First-principles data

At the r2SCAN+U level, AlV₂O₄ (P4₁22) shows a volume per atom of 10 Å³ per atom. As measured, AlV2O4 (Fd-3m) has a volume of 9.82 Å³/atom (diffraction).

According to r2SCAN, a (202̄1)-oriented Ti₃CrCo₆Si₂ surface (P3m1) has a surface energy σ of 2.5 J/m2.

At the r2SCAN+rVV10 level, vacancy-ordered double perovskite Cs₂PtI₆ shows an incompressibility of 15 GPa.

According to G0W0@r2SCAN, Ga3AlN4 (Pmn21) (gap: G0W0, wavelength: 589, thickness: 500) has a theoretical G0W0 band gap to which the spectrum is shifted of 4.19 eV. When Al0.25Ga0.75N (alloy) is measured, the optical gap is 4.2 eV (film, nanostructure, 10 K, approximate absorption edge, waveguide layer in GaN quantum dot heterostructure, photoluminescence excitation).

According to PBEsol, LaThCo₂Ni₈ (P6/mmm) has a largest site-resolved magnetic moment of 1.15 μB, a saturation magnetisation μ_0M_s of 0.30 T, an unsigned degree of spin polarisation at E_F of 38 % and an energy of the lowest non-ferromagnetic order relative to the ferromagnetic state of 13 meV per magnetic atom.

At the r2SCAN level, ScHfGe₂N₅ (Pnma) shows a volumetric mass density of 6.08 g cm⁻³ and an atomisation energy per atom of 5.69 eV per atom.

According to r2SCAN+rVV10, Y₄O₅ (I2₁2₁2₁) has an enthalpy of formation of -3.6 eV per atom.

At the r2SCAN level, MnFe₅B₃ (Cmcm) shows an enthalpy of formation of -0.2 eV per atom.

At the rev-vdW-DF2 level, RbSn₂P₂ (R3̄m) shows a magnetic moment of 0.0 μB/atom.

According to HSE06, chalcopyrite BeSiAs₂ (I4̄2d) has a theoretical minimum vertical gap between the valence and conduction bands of 1.66 eV and a theoretical band gap including spin-orbit coupling of 1.56 eV.

At the r2SCAN+U level, YCr₂Mo₅O₁₂ (R3) shows a volumetric mass density of 6.15 g cm⁻³ and an energy relative to competing phases of 48 meV per atom.

At the r2SCAN level, Y₂PdO₄ (Pbca) (non-spin-polarized) shows an enthalpy of formation of -2.9 eV per atom.

At the HSE06 level, Rb₇LiGe₆Si₂ (Pa3̄) shows a theoretical band gap of 1.9 eV.

At the r2SCAN level, MnAuSi₂ (P4/mmm) shows a magnetic moment of 0.0 μB/atom.

At the r2SCAN level, Ru₂FeAl (Fm3̄m) shows a volumetric mass density of 9.03 g cm⁻³, an energy relative to competing phases of -11 meV per atom, an atomisation energy per atom of 5.60 eV per atom and a N(E_F) of 0.56 per eV per atom.

According to r2SCAN, the (101) surface of SmCoSi2 (Cmcm) (no spin) has a workfunction of 4.0 eV.

At the G0W0@r2SCAN (with r2SCAN's spin-orbit coupling added) level, Cd2TeSe (I-42d) shows a theoretical direct QP gap (G₀W₀+SOC) of 1.48 eV and a theoretical difference between the direct and fundamental band gaps (G0W0+SOC) of 0.00 eV.

According to r2SCAN, Fe₂Pd₄SeS₃ (Cm) has an enthalpy of formation of -0.3 eV per atom.

According to r2SCAN+DMFT at 600 K with a fixed double counting, Ni2PdCu (P4/mmm) (double counting: fixed, bands: r2scan, kelvin: 600) has a relative DMFT spectral weight of the magnetic ions at the poorer gap edge (taken as 0 for no gap or a gap set by a wide band) of 0.00 %.

At the r2SCAN level, a (001)-oriented LaWO₃ surface (Pnma) shows a surface energy σ of 1.1 J/m2.

At the r2SCAN level, K2NiF4-type Ba₂ZrO₄ shows a r2SCAN full-QHA average linear CTE at 300 K of 10.6 ×10⁻⁶ K⁻¹, a proportion of the positive part of the thermal expansion coefficient α at 300 K cancelled by phonons with Grüneisen parameter γ < 0, from the r2SCAN functional of 0.00 %, a minimum eigenvalue of the thermal expansion tensor at T = 300 K calculated with r2SCAN of 9.0 ×10⁻⁶ K⁻¹ and a highest linear thermal expansivity over all directions at 300 K from r2SCAN of 11.8 ×10⁻⁶ K⁻¹.

At the r2SCAN+rVV10 level, ScSbSe₂ (P2₁/m) shows an enthalpy of formation of -1.2 eV per atom.

According to r2SCAN, the (101) surface of MnFeSn (Pnma) has a surface energy σ of 0.9 J/m2.

According to r2SCAN+U, Ca₃Co₂O₅ (P3̄m1) has a largest site-resolved magnetic moment of 2.63 μB, a saturation magnetisation μ_0M_s of 0.00 T and an energy of the lowest non-ferromagnetic order relative to the ferromagnetic state of -49.1 meV per magnetic atom.